Q: What does PBE give for monoclinic ordered In0.5Ga0.25Al0.25Sb [#8]?
A: The mean atomic volume is 33.1 Å3/atom.

Measurements on AlAs (F-43m) find a volume of 22.67 Å³/atom (diffraction).
Q: What does PET-OMAD-S (machine-learned potential) give for rock-salt AlAs?
A: The mean atomic volume is 18.0 Å3/atom.

Q: What does PBEsol give for L10 PtNi?
A: The mean atomic volume is 12.8 Å3/atom.

Task: estimate the PBEsol result for hexagonal ZnCo [#187].
Answer: mean atomic volume 11.6 Å3/atom

Task: estimate the PBE+D3 result for tetragonal Ga2InAs3 [#119].
Answer: mean atomic volume 25.2 Å3/atom

In experiments on MgTe (P63mc), the volume is 33.00 Å³/atom (diffraction).
Task: estimate the PBE result for hexagonal MgTe [#181].
Answer: mean atomic volume 30.4 Å3/atom

Experimentally, PtAs2 (Pa-3) has a volume of 17.70 Å³/atom (diffraction).
Task: estimate the PW91 result for pyrite-type PtAs2.
Answer: mean atomic volume 18.7 Å3/atom

In the lab, Al2O3 (C2/m) shows a volume of 9.37 Å³/atom (diffraction).
Task: estimate the SevenNet-l3i5 (machine-learned potential) result for θ-Al2O3 [#12].
Answer: mean atomic volume 9.6 Å3/atom

Q: What does r²SCAN+D3(BJ) give for monoclinic ordered Hf0.75Zr0.25Te0.75S0.5Se0.75 [#8]?
A: The mean atomic volume is 26.9 Å3/atom.

Task: estimate the SevenNet-0+D3(BJ) (machine-learned potential) result for trigonal ordered In0.5Ga0.5P0.5As0.5 [#156].
Answer: mean atomic volume 24.1 Å3/atom

Task: estimate the PBE result for trigonal ordered LiIn0.5Ga0.5O2 [#164].
Answer: mean atomic volume 12.5 Å3/atom

Task: estimate the MACE-MPA-0 (machine-learned potential) result for rhombohedral NbZrCN [#160].
Answer: mean atomic volume 11.8 Å3/atom